MgCdSSe (P3m1) (+3% biaxial strain in the (0001) plane) was studied in r²SCAN, where its static dielectric constant κ equals 8.
Ti2Zr2BiSb (Cmcm) was studied in r²SCAN+SOC (remark: doubtful: the cell and its end members may not have kept one structure), where its energy of mixing ΔE_mix (reference states: TiZrBi and TiZrSb, both in space group I4/mmm) equals 4.597 meV per atom.
BaMn2PAs (I4mm, tetragonal) was studied in PBEsol, where its frequency of the lowest Γ-point optical mode (negative values denote imaginary frequencies) equals 100.6 cm⁻¹.
ordered Si0.25Ge0.75S1.5Se0.5 (P1, triclinic) was studied in HSE06+D3(BJ), where its E_form equals -0.5 eV per atom.
Within HSE06, Rh5Au (P4/mmm, tetragonal) (same cell size and shape as Pt5Au) is found to have a frequency of the lowest Γ-point optical mode (negative values denote imaginary frequencies) of 63.97 cm⁻¹.
AgGaCl3Br (P1) (-2% uniaxial strain along [100]) was studied in HISS, where its atomic volume equals 33 Å³/atom.
NbOClBr2 (C2, monoclinic) was studied in HSE06+D3(BJ), where its frequency of the lowest Γ-point optical mode (negative values denote imaginary frequencies) equals 41.40 cm⁻¹.
Within MACE-MPA-0 (machine-learned potential), normal spinel zinc orthostannate is found to have a frequency of the lowest Γ-point optical mode (negative values denote imaginary frequencies) of 101.2 cm⁻¹.
Within PBEsol, SnSi13 (R3m) (on the lattice of GeSi13) is found to have a mean density of states in a window of roughly ±0.4 eV centred on EF of 0.093 states/eV per atom.
ilmenite-type MgGeO3 (R-3) (+3% biaxial strain in the (10-10) plane) was studied in HSE06, where its atomic volume equals 10 Å³/atom. Experiment gives unstrained MgGeO3 (R-3) a volume of 9.67 Å³/atom (diffraction).
Within r²SCAN+rVV10, ordered Sb2Se0.5Te2.5 (R-3m, rhombohedral) (remark: doubtful: the gap is so narrow that the bands may be inverted) is found to have a direction-averaged hole mass mh (harmonic mean) of 0.079 mₑ.
AgInTe2O8 (C2/m, monoclinic) was studied in PBEsol, where its atomic volume equals 16 Å³/atom.
Within PET-OMat-S (machine-learned potential), ordered AlP0.6Sb0.4 (R3m, rhombohedral) (biaxial ε∥ = -4.5%, (10-10) plane) is found to have an atomic volume of 23 Å³/atom.
ordered Hf0.25Ti0.75N (Pmmm, orthorhombic) was studied in PBEsol, where its bulk modulus K equals 288 GPa.
chalcopyrite zinc germanium arsenide was studied in r²SCAN, where its atomic volume equals 23 Å³/atom. In experiments on ZnGeAs2 (I-42d), the volume is 22.40 Å³/atom (diffraction).
CdBe7S5Se3 (P3m1, trigonal) (biaxial ε∥ = +1.5%, (0001) plane) was studied in PBEsol, where its atomic volume equals 17 Å³/atom.